Simulation summary

Crystal, Space group, Method, Result, experimental value
BeAl₆O₁₀, "P2₁/c, No. 14", GGA-PBE, lattice constant a 9.012 Å; lattice constant b 13.965 Å, -
A15 Mo₃Ga, "Pm-3n, No. 223", GGA-PBE, lattice constant a 4.966 Å, a = 4.943 Å (β-W type)
β-Bi₂Mo₂O₉, -, r²SCANh, lattice constant a 11.863 Å; lattice constant b 10.813 Å; lattice constant c 16.827 Å; cell angle β 134.61 degrees, -
orthorhombic I, Cmce, HSE, lattice constant a 8.326 Å; lattice constant b 4.746 Å; lattice constant c 9.833 Å, "a = 7.27, b = 4.79, c = 9.793 Å (diffraction, on the paper's own axes)"
CdI2-type VCl₂, -, optB86b-vdW, lattice constant a 3.474 Å; lattice constant c 5.870 Å, "a = 3.601, c = 5.835 Å (CdI2 type)"
antifluorite Mg₂Si, -, rVV10, lattice constant a 6.359 Å, "a = 6.338 Å (antifluorite, 298 K)"
full-Heusler Co₂FeSi, -, OFR2, lattice constant a 5.572 Å, "a = 5.66 Å (L2_1, single crystal, Laue diffraction)"
pyrope garnet Mg₃Al₂Si₃O₁₂, -, LAK, lattice constant a 11.469 Å, "a = 11.459 Å (garnet, 298 K, X-ray diffraction)"
LaRhO₃, "Pnma, No. 62", GGA-PBEsol, lattice constant a 5.772 Å; lattice constant b 7.828 Å; lattice constant c 5.425 Å, "a = 3.94 Å (perovskite, only a listed, on the paper's own axes)"
ReCl3, R-3m, optB88-vdW, lattice constant a 10.310 Å; lattice constant c 20.044 Å, "a = 10.27, c = 20.37 Å"
Pb₂O₃, "P2₁/c, No. 14", vdW-DF3-opt2, lattice constant a 7.611 Å; lattice constant b 5.716 Å; lattice constant c 7.854 Å; cell angle β 112.89 degrees, -
hexagonal Ti₅Si₃, -, r²SCAN, lattice constant a 7.445 Å; lattice constant c 5.112 Å, "a = 7.465, c = 5.162 Å (Mn5Si3 type (D8_8), exact alloy composition not known)"